Measurements on ScLiGe2O6 (P21/c) find a bulk modulus of 85.6 GPa (single crystal, single-crystal X-ray diffraction in a diamond-anvil cell). At the r²SCAN level, ScLiGe2O6 (Pmc21, orthorhombic) shows a bulk modulus of 199 GPa.
At the r²SCAN+rVV10 level, SnZnEu (P63mc, hexagonal) shows a bulk modulus of 53 GPa.
According to r²SCAN, MnTaSi (Pnma, orthorhombic) has a bulk modulus of 211 GPa.
According to r²SCAN+rVV10, V2LuTl3O8 (P-3m1, trigonal) has a bulk modulus of 60 GPa.